First-principles data

orthorhombic La2CN3Cl in Cmmm, #65 / r²SCAN / calculated widest band gap in the vicinity of the Fermi level 2.111 eV / calculated occupied-unoccupied gap 2.111 eV
rhombohedral Ga7Te10 in R32, #155, Pd at the Te position (site 5 of 5), 1 in 20 / HSE06 / calculated widest band gap in the vicinity of the Fermi level 1.125 eV / calculated occupied-unoccupied gap 1.125 eV
monoclinic Hf2GeSiO8 in C2, #5 / MS2 / calculated widest band gap in the vicinity of the Fermi level 4.894 eV / calculated occupied-unoccupied gap 4.894 eV
kesterite Cu2ZnSnSe4, Ru at the Sn position, 1 in 4 / HSE06 / calculated widest band gap in the vicinity of the Fermi level 1.039 eV / calculated occupied-unoccupied gap 1.039 eV; vs lab value: undoped Cu2ZnSnSe4 (I-4): band gap 1.0 eV
GeSe2 in Fdd2, W substituting for Ge (site 1 of 2), 1 in 12 / B1WC (remark: doubtful) / calculated widest band gap in the vicinity of the Fermi level 1.234 eV; vs lab value: undoped GeSe2 (amorphous): optical gap 2.18 eV (298 K, Tauc gap)
monoclinic MgZn5S5Se in Pm, #6, neutral S vacancy (site 3 of 5), 24-atom cell / HISS / calculated widest band gap in the vicinity of the Fermi level 2.473 eV / calculated occupied-unoccupied gap 2.473 eV
orthorhombic Ca3SnF2 in Cmcm, #63, neutral F vacancy, 24-atom cell / RS-DDH / calculated widest band gap in the vicinity of the Fermi level 0.930 eV / calculated occupied-unoccupied gap 0.930 eV / total spin magnetic moment of the cell 1 μ_B / maximum local spin moment 0.039 μ_B
tetragonal GeS2 in P42/nmc, #137, Si at the Ge position, 1 in 8 / LDA / calculated widest band gap in the vicinity of the Fermi level 1.015 eV / calculated occupied-unoccupied gap 1.015 eV; vs lab value: undoped GeS2 (amorphous): optical gap 3.2 eV (298 K, approximate)